Task: estimate the r²SCAN result for Ti4MoC3N2 [R-3m, #166].
Answer: computed Eg 0.00 eV

Task: estimate the GGA-PBE result for Ac2Ru [I4/mcm, #140].
Answer: magnetic moment per atom 0.00 μB/atom

Task: estimate the GGA-PBEsol result for thallium ejected from its lattice site in GaAs under an applied strain of −2%.
Answer: pair relaxation volume ΔV_rel -7.50 Å^3

Q: What does r²SCAN give for the (10-17) surface of Nd4HfTi3O14 [R-3m]?
A: The surface energy is 1.13 J/m^2.

Task: estimate the DFT code (PBEsol) result for InSe: monolayer InSe with 3 O and 1 Se added, structure fdc038.
Answer: E − E_start -0.23 eV

Task: estimate the r²SCAN result for the (10-12) facet of AcPdBi [P6_3/mmc, #194].
Answer: surface energy 0.72 J/m^2

Task: estimate the r²SCAN result for NaGe2N3 [Cm].
Answer: density ρ 4.77 g cm⁻³, signed distance to the hull of all other phases (positive above) 19 meV per atom and cohesive energy of the solid 4.19 eV/atom

Q: What does optB86b-vdW give for ThZr3ICl3 [Pm, #6]?
A: The magnetic moment per atom is 0.00 μB/atom.

When TlTe (tetragonal, I4/mcm) is measured, the density is 8.42 g/cm³.
Task: estimate the GGA-PBE result for TlTe [Fm-3m].
Answer: density ρ 8.22 g cm⁻³, signed distance to the hull of all other phases (positive above) 81 meV per atom, cohesive energy of the solid 2.37 eV/atom and Fermi-level density of states 0.58 per eV per atom

Task: estimate the r2SCAN (on a learned potential's structures, which DFT didn't relax again where its forces were small, with any size correction from that potential's own relaxations) result for gamma-NaAlO2 (ion: Na, by: vacancy, directions: 3).
Answer: 3D Na vacancy migration barrier 0.34 eV

Experiment gives HfN (Fm-3m) a volume of 11.53 Å³/atom (diffraction).
Task: estimate the GGA-PBE result for delta-HfN.
Answer: cell volume per atom 11.8 Å^3/atom

Q: What does r2SCAN+rVV10 give for GaOCl [Pmmn, #59]?
A: The density ρ is 4.23 g cm⁻³, the signed distance to the hull of all other phases (positive above) is 4 meV per atom and the cohesive energy of the solid is 4.19 eV/atom.

Task: estimate the r2SCAN+rVV10 result for Rb2ZrO3 [C2/m, #12].
Answer: computed smallest direct gap 4.22 eV

Task: estimate the r2SCAN+rVV10 result for the (11-20) facet of CdZnSeS [P3m1, #156].
Answer: ionization potential 6.14 eV

Task: estimate the GGA-PBE result for NC–Si(O)(O)–CH2–Si–OH dimers at +0.5% strain.
Answer: strain and steric energy 0.74 eV per dimer and ionization energy 5.87 eV

Task: estimate the HSE result for Hg2PdCl7 [P-1, #2].
Answer: computed smallest direct gap 0.87 eV

Task: estimate the r²SCAN result for Os2BeSi2 [I4/mmm, #139].
Answer: formation energy from the elements -0.38 eV/atom

Task: estimate the VASP (PBE) result for VV⁰ (side Ge, back Sn) in 3C-SiC at strain ε = (−1, +2, −2)%.
Answer: fine-structure parameter D 1488 MHz, isotropic part of the ¹³C hyperfine tensor at C1 99.0 MHz and ¹³C dipolar hyperfine coupling b at C1 18.4 MHz

Q: What does r²SCAN give for interstitial H in LaPrMg4 [F-43m] (remark: 4f moments left out)?
A: The binding energy for single-H insertion is 0.47 eV, the lattice volume expansion due to a single hydrogen interstitial is 3.4 Å^3 and the ΔM_tot of the cell on adding one H atom is 0.00 μB.

Q: What does r2SCAN+U give for CuCr2O7 [P-1, #2]?
A: The computed Eg is 0.91 eV.

Q: What does r2SCAN+rVV10 give for the (10-14) surface of TiMoN2 [R-3m]?
A: The work function is 3.16 eV.

Task: estimate the r2SCAN+rVV10 result for the (110) facet of B2 LiPd.
Answer: surface energy 1.29 J/m^2

Q: What does r2SCAN+rVV10 give for InSnF7 [P21]?
A: The m*_DOS,e is 0.44 m₀, the effective electron mass mn* in the direction of lowest mass is 0.43 m₀, the heaviest principal electron mass is 0.46 m₀, the energy separation to the next conduction band at the CBM is 2.70 eV, the hole DOS mass is 13.71 m₀ and the mh* along the lightest direction is 11.34 m₀.

Task: estimate the r2SCAN+rVV10 result for Ag2BrCl [P4/mmm, #123].
Answer: formation energy from the elements -0.55 eV/atom